Computed values

Compound, Space group, Case, Functional, Remark, Result, experimental value
Ga3Ni7, "C2/m, #12", -, HSE06, -, calculated energy gap 0.0 eV, -
WMnPbO6, "P312, #149", -, BEEF-vdW, -, E_f -1.9 eV/atom, -
Al2SrBaF10, "C2, #5", -, HSE06, -, E_f -3.9 eV/atom, -
TiS2Br2, C2/m, -, rev-vdW-DF2, -, mean atomic volume 24 Å^3/atom, -
Mo2NbTa, "Pmmm, #47", -, optB88-vdW, doubtful: it includes the strain energy of another functional's geometry, E_f -0.1 eV/atom, -
AlTiN2, "Cm, #8", -, MACE-MPA-0 (machine-learned potential), -, mean atomic volume 11 Å^3/atom, -
YSc2SnC, P4/mmm, -, HSE06, without LO-TO splitting, ω_max(Γ) 500 cm-1, -
C29H23OP, "Cc, #9", under an applied pressure of 1 GPa, TASK, -, calculated minimum direct energy gap 4.105 eV, -
C40 TiSi2, "P6222, #180", +2% biaxial strain parallel to (10-10), PET-MAD-S 1.6 (machine-learned potential), -, "ΔE vs. the undeformed cell 10.98 meV per atom; average in-plane normal stress (+ tensile, − compressive) 6.138 GPa", -
Ga5NiCoRu3, "P4mm, #99", under an applied pressure of 8 GPa, MACE-MPA-0 (machine-learned potential), -, mean atomic volume 13 Å^3/atom, -
VTi2SSe5, "P3m1, #156", +1.5% shear deformation between [11-20] and [1-100], PBEsol+DMFT, -, largest local d moment surviving at long times in the paramagnet 0.956 μB; largest instantaneous d-shell moment m_inst 2.016 μB; effective mass enhancement 1.807, -
HfPbO3, "I4/mcm, #140", -, r2SCANh, -, calculated energy gap 3.3 eV, "HfPbO3 (perovskite, Pbam): band gap = 3.4 eV (optical measurement)"
Ru2LaGeSi, "I4mm, #107", +0.75% biaxial strain parallel to (001), PET-MAD-S 1.6 (machine-learned potential), -, "ΔE vs. the undeformed cell 1.085 meV per atom; average in-plane normal stress (+ tensile, − compressive) 1.246 GPa", -
CrRb3O4, "I-42m, #121", same cell size and shape as K3CrO4, MGGAC, -, net magnetization 0.1 μB per atom, -
C5H3ClN2O2, "P1, #1", under an applied pressure of 4 GPa, CAM-B3LYP, -, calculated minimum direct energy gap 6.479 eV, -
CaMgMn4O10, Amm2, -, r2SCAN, not the ground state, maximum local spin moment 2.369 μB, -
Nb9Ta2, "C2/m, #12", uniaxially strained by +1.5% along [001], PET-OMAD-S (machine-learned potential), -, ΔE vs. the undeformed cell 0.594 meV per atom; uniaxial tensile stress (negative in compression) 0.724 GPa, -
Ge9C, "I-4, #82", -, AM05, doubtful: the gap is so narrow that the bands may be inverted, harmonic mean of the directional hole effective masses 0.049 m_0, -
BiInPdNi3, "P-6m2, #187", -, PBEsol, doubtful: the cell is unstable against strain in DFT, elastic stiffness c11 115.8 GPa; elastic stiffness c12 234.0 GPa; elastic stiffness c13 68.50 GPa; elastic stiffness c33 263.2 GPa; elastic stiffness c44 9.85 GPa, -
Ta3ZrO6, "R-3, #148", -, HSE06, -, mass density 8.698 g/cm^3; mean NN distance 2.047 Å; unit cell dimension a 8.150 Å; c 14.54 Å; mean distance d_avg of the 5 nearest atoms from the Ta site 2.135 Å, -
Cu2RuO2F4, "C2/m, #12", -, PBEsol, -, mean atomic volume 14 Å^3/atom, -
GaCo7, "I4/mmm, #139", -, r2SCAN, doubtful, bulk modulus 193 GPa, -
C10H8I2N2Pt, C2/c, at 2 GPa, r2SCAN+D3(BJ), -, distance from nitrogen to the furthest atom in its first coordination sphere 1.359 Å; volume change -10.36 %, -
Ni3Pd2Co2, "R3m, #160", -, EAM (force field), -, lowest Γ-point phonon frequency excluding acoustic modes (imaginary reported as negative) 49.64 cm-1, -